First-principles data

| formula | symmetry | case | theory | remark | result | experiment |
|---|---|---|---|---|---|---|
| Hf4O4TeS3 | I4mm, No. 107 | I4mm order with 57% unlike pairs | SevenNet-0+D3(BJ) (machine-learned potential) | - | volume per atom 15.8 Å³/atom | - |
| Hg3ZnS2Se2 | P3m1, No. 156 | -0.5% uniaxial strain along [1-100] | DFT-r2SCAN | - | a-axis length 4.151 angstrom; c-axis length 13.93 angstrom; volumetric mass density 7.077 g/cm³; avg. NN distance rNN 2.524 angstrom; shortest Zn–X distance (X in the first shell) 2.449 angstrom; longest Zn bond length in the first coordination shell 2.482 angstrom | - |
| Ti3Co4Rh | R-3m, No. 166 | - | DFT-PBEsol | without LO-TO splitting | ω_max(Γ) 337 cm^-1 | - |
| Hf2PdPtGe2 | Pmc2_1, No. 26 | - | MACE-MPA-0 (machine-learned potential) | - | frequency of the lowest Γ-point optical mode (negative values denote imaginary frequencies) 66.84 cm^-1 | - |
| BeSnZnSe3 | P3m1, No. 156 | - | WC | doubtful: it includes the strain energy of another functional's geometry | ΔEf -0.39 eV per atom | - |
| Cd2Mg6S5Te3 | P3m1, No. 156 | -1% biaxial strain in the (0001) plane | TASK | - | calculated E_gap 1.80 eV | - |
| C8H6I2N2 | Pca2_1, No. 29 | - | rev-vdW-DF2 | - | calculated direct band gap 2.403 eV | - |
| Co2RuSi2 | R3m, No. 160 | on the lattice of Co2NiSi2 | DFT (LDA) | - | density of states within about 0.2 eV of the Fermi energy 0.927 states/eV per atom; spin polarization near the Fermi level -9.68 %; maximum spin magnetic moment on a single atom 0.306 Bohr magnetons | - |
| MgV2O5 | Cmcm, No. 63 | +2.4% uniaxial strain along [001], other dimensions held | DFT-r2SCAN | doubtful | hole conductivity effective mass (directional harmonic mean) 5.295 m₀ | - |
| Pb4SnS3Se2 | I4/mmm, No. 139 | +1.2% biaxial strain in the (110) plane | DFT-r2SCAN | - | a-axis length 4.289 angstrom; c-axis length 30.50 angstrom; volumetric mass density 7.115 g/cm³; avg. NN distance rNN 2.979 angstrom; shortest Sn–X distance (X in the first shell) 3.001 angstrom; longest Sn bond length in the first coordination shell 3.055 angstrom | - |
| DyCu2Si2 | I4/mmm, No. 139 | - | PBEsol+SOC | - | maximum spin magnetic moment on a single atom 4.565 Bohr magnetons; maximum absolute site-resolved orbital moment m_orb 2.820 Bohr magnetons | ordered moment = 8.3 μB (for Dy) |
| V4WIr5 | P4/mmm, No. 123 | - | DFT-r2SCAN | - | volume per atom 14.0 Å³/atom | - |
| Ga2B2P3Sb | R3m, No. 160 | - | DFT-r2SCAN | - | hole conductivity effective mass (directional harmonic mean) 0.235 m₀ | - |
| hexagonal Pd2Si | - | - | DFT-PBEsol | - | volume per atom 13.9 Å³/atom | volume = 13.94 Å³/atom (diffraction) |
| MnFe2SiGe | P2/m | - | DFT-r2SCAN | - | volume per atom 13.3 Å³/atom | - |
| HgBr2 | Cmc2_1, No. 36 | at 3 GPa | optB88-vdW | without LO-TO splitting | ω_max(Γ) 180 cm^-1 | - |
| Ba2PbS3 | P-3m1, No. 164 | on the lattice of Ba2CaS3 | DFT-PBEsol | - | elastic constant C33 84.78 GPa; elastic constant C44 45.75 GPa; Poisson's ratio (Voigt–Reuss–Hill average) 0.301; longitudinal sound speed in the polycrystalline material 4.168 km s⁻¹; S-wave velocity of the polycrystalline material 2.223 km s⁻¹; elastic-constant Debye temperature TD 242.3 K | - |
| Ti2VS2Se4 | P3m1 | on the lattice of Nb2VS2Se4 | HSE06+D3(BJ) | - | density of states within about 0.2 eV of the Fermi energy 0.067 states/eV per atom; spin polarization near the Fermi level 34.30 %; maximum spin magnetic moment on a single atom 1.285 Bohr magnetons | - |
| CsHI2 | I4/mcm, No. 140 | -1.5% uniaxial strain along [100] | DFT-r2SCAN | - | calculated E_gap 4.18 eV | - |
| Cl | Cmce, No. 64 | at 1.5 GPa | GW (G0W0 from HSE06) | - | calculated direct band gap 6.430 eV | - |
| GeSb | R3m, No. 160 | - | DFT-HSE06 | - | density of states within about 0.2 eV of the Fermi energy 0.046 states/eV per atom | - |
| ordered PbSe0.5Te0.5 | - | freestanding sheet | GW (G0W0 from PBE) | doubtful: differences from other cells or methods may come from unequal k-meshes, smearings or other settings | calculated E_gap 1.37 eV | - |
| C10H4Br4N2 | Cc, No. 9 | at 2 GPa | r2SCAN+D3(BJ) | - | volume per atom 13.4 Å³/atom | C10H4Br4N2 (Cc) at ambient pressure: volume = 15.21 Å³/atom (110 K, diffraction) |
| Cd3Al2O6 | R3m, No. 160 | - | MACE-MPA-0 (machine-learned potential) | - | shear modulus (VRH average) 19.63 GPa; VRH Young's modulus 55.97 GPa; elastic constant C11 142.4 GPa; elastic constant C12 111.3 GPa; elastic constant C13 92.40 GPa; elastic constant C33 288.4 GPa | - |
| ScPtPdCu | Pmmm, No. 47 | - | PET-OMat-S (machine-learned potential) | - | bulk elastic modulus 152 GPa | - |
| RbNaZnS2 | C2/c, No. 15 | - | AM05 | - | hole conductivity effective mass (directional harmonic mean) 0.942 m₀ | - |
| VBiO3 | Pm-3m, No. 221 | on the lattice of AlBiO3 | SCAN+rVV10 | - | density of states within about 0.2 eV of the Fermi energy 0.630 states/eV per atom; spin polarization near the Fermi level 72.67 %; maximum spin magnetic moment on a single atom 1.533 Bohr magnetons | - |
| C28H12F4N4O2S2 | P-1, No. 2 | - | HSE06+D3(BJ) | doubtful | conduction-band effective mass 1.84 m₀ | - |
| A15 Cr3Ge | - | +1% uniaxial strain along [111] | mBEEF | - | density of states within about 0.2 eV of the Fermi energy 0.706 states/eV per atom; ΔE vs. the undeformed cell 1.101 meV per atom; longitudinal stress in uniaxial tension (+) or compression (−) 3.274 GPa | - |
| Pb2FeTaO6 | P4/mmm, No. 123 | -3.6% biaxial strain in the (110) plane | DFT-r2SCAN | not the ground state; doubtful: two programs disagree under PBEsol | extinction coefficient κ (λ = 589 nm) 0.054 | - |
| In4AlAsSb4 | R3m, No. 160 | - | DFT-r2SCAN | - | volumetric mass density 5.330 g/cm³; avg. NN distance rNN 2.745 angstrom; a-axis length 4.516 angstrom; c-axis length 55.48 angstrom; ⟨dNN⟩ (As site, 4-fold coordination) 2.676 angstrom | - |
| NaAgRuCl6 | P312 | - | MACE-MPA-0 (machine-learned potential) | - | frequency of the lowest Γ-point optical mode (negative values denote imaginary frequencies) 30.46 cm^-1 | - |